Computed values

Task: estimate the HSE06@PBE result for InGa3AlN5 [Cm].
Answer: calculated widest gap near the Fermi level 2.370 eV and calculated gap between filled and empty levels 2.370 eV

Q: What does HSE06@PBE give for the (11-20) surface of CdZn2Te3 [P3m1] (4.5 Å thick film)?
A: The calculated smallest direct gap is 2.895 eV.

Q: What does MACE-MPA-0 (machine-learned potential) give for CaPbTi2O6 [Pmm2] (remark: doubtful: it relaxed to a cell whose proportions differ from the given one's by over 8%)?
A: The bulk modulus is 78 GPa.

Task: estimate the HSE06@PBE result for the (100) surface of GaAl4As5 [Imm2] (8.1 Å thick film) (remark: doubtful: the k-points may have missed a band edge, or a crossing of bands).
Answer: calculated band gap 1.8 eV

Q: What does DFT (PBEsol) give for CaMgHfGe2 [Cmmm]?
A: The density of states within about 0.4 eV of the Fermi level is 0.345 states/eV per atom.

Task: estimate the MACE-MPA-0+D3(BJ) (machine-learned potential) result for an indium-on-germanium substitution (In_Ge) in Ge3Si3N8 [R3] (1/6 substitution).
Answer: substitution energy 2.0 eV

Q: What does DFT (PBEsol) give for In substituting for Sn (next to 4 Sn) in Sn5Ge3Si2 [Cm] (1 in 15)?
A: The substitution energy is 0.2 eV.

Q: What does WC give for the (11-20) surface of CaBe2CS [P3m1] (5.1 Å film)?
A: The ionization energy is 3.1 eV.

Task: estimate the PET-OMAD-S (machine-learned potential) result for ZnCdO2 [P4/mmm].
Answer: volume 12 Å³/atom

Task: estimate the PBE+D4 result for the (100) surface of Ga4AlAs5 [I-4] (9.0 Å thick film).
Answer: ionization energy 4.9 eV

Q: What does DFT (PBEsol) give for MgZnO2 [Amm2]?
A: The lattice constant a is 4.245 Å, the lattice constant b is 4.246 Å and the lattice constant c is 12.72 Å.

Task: estimate the r2SCAN meta-GGA result for Na4ZrSnSe6 [P1] (remark: doubtful: it includes the strain energy of another functional's geometry).
Answer: energy of mixing from Na2SnSe3 and Na2ZrSe3 in the P-1 structure 9.743 meV/atom

Task: estimate the r2SCAN meta-GGA result for the (001) surface of alpha-MoSi2 [I4/mmm] (15.6 Å film).
Answer: work function 4.6 eV
When MoSi2 (I4/mmm) is measured, the work function is 4.5 eV (approximate mid-value of reported values).

Q: What does r2SCAN meta-GGA give for a phosphorus-on-arsenic substitution (P_As) in ThCr2Si2-type BaNi2As2 (with 25% phosphorus)?
A: The density of states within about 0.4 eV of the Fermi level is 0.641 states/eV per atom.

Task: estimate the PET-OMat-S (machine-learned potential) result for a chlorine-on-tellurium substitution (Cl_Te) in a sheet of HfSeTe (1/12 substitution).
Answer: substitution energy -1.5 eV

Task: estimate the HSE06@PBE result for InGa3P4 [Cm].
Answer: calculated band gap 1.7 eV

Q: What does r2SCAN+D4 give for zinc-blende gallium nitride [F-43m]?
A: The longitudinal speed of sound in a polycrystal is 7.519 km/s, the transverse speed of sound in a polycrystal is 4.260 km/s and the elastic Debye temperature is 627.8 K.
Experiment gives GaN (P63mc) a longitudinal speed of sound of 7.799 km/s (single crystal, average of measured single-crystal elastic constants), a transverse speed of sound of 4.44 km/s (from the single-crystal elastic constants) and a Debye temperature of 600 K (298 K).

Task: estimate the DFT (PBEsol) result for a sheet of VCr2SeSTe4 (remark: not the ground state).
Answer: density of states within about 0.4 eV of the Fermi level 0.648 states/eV per atom, spin polarisation near the Fermi level 1.43 %, largest spin moment on one atom 2.239 μB and energy of mixing from VCr2Se2Te4 and VCr2S2Te4 as such sheets 9.984 meV/atom

Task: estimate the SevenNet-0 (machine-learned potential) result for SrCaIr3O8 [R3m].
Answer: volume 14 Å³/atom

Q: What does r2SCAN meta-GGA give for the (001) surface of Ni3Sn2Bi2 [C2/m] (5.2 Å thick film)?
A: The density of states within about 0.2 eV of the Fermi level is 0.552 states/eV per atom.

Task: estimate the PBE+D3(BJ) result for the (11-20) surface of norsethite BaMgC2O6 [R-3m] (10.2 Å thick film).
Answer: electron affinity 2.6 eV

Q: What does DFT (PBE) give for the (001) surface of rock-salt NaF [Fm-3m] (4.7 Å film)?
A: The electron affinity is 1.3 eV.

Q: What does PET-MAD-S 1.6 (machine-learned potential) give for In3Sn [Fm-3m]?
A: The volume is 26 Å³/atom.

Task: estimate the DFT (PBEsol) result for the (11-20) surface of PbSiGe2 [P3m1] (8.3 Å film).
Answer: surface energy 0.7 J/m2

Task: estimate the r2SCAN+D3(BJ)-ATM result for a hafnium-on-scandium substitution (Hf_Sc) in half-Heusler ScPtSb (1/16 substitution).
Answer: substitution energy 1.6 eV

Q: What does DFT-LDA give for the (010) surface of WMoGeSi3 [Amm2] (4.6 Å thick film)?
A: The work function is 4.6 eV.

Task: estimate the r2SCAN meta-GGA result for the (11-20) surface of InGa3AlP5 [R3m] (3.9 Å film).
Answer: electron affinity 3.6 eV

Q: What does DFT (PBEsol) give for LT-TiPtGe?
A: The volume is 17 Å³/atom.

Q: What does DFT-LDA give for a neutral sulfur vacancy defect (v_S) in NbSSe [P-6m2] (pure-element reservoirs, 24-atom supercell) (remark: doubtful: it includes the strain energy of another functional's geometry)?
A: The defect formation energy is 2.7 eV.

Task: estimate the MACE-MPA-0 (machine-learned potential) result for FePtNi2 [Imma].
Answer: bulk modulus 217 GPa

Task: estimate the PET-MAD-S 1.6 (machine-learned potential) result for the (100) surface of WIrO4 [Cmmm] (13.2 Å thick film).
Answer: surface energy 2.0 J/m2

Task: estimate the DFT-LDA result for Al3GaAs4 [Cm] (remark: doubtful).
Answer: volume 22 Å³/atom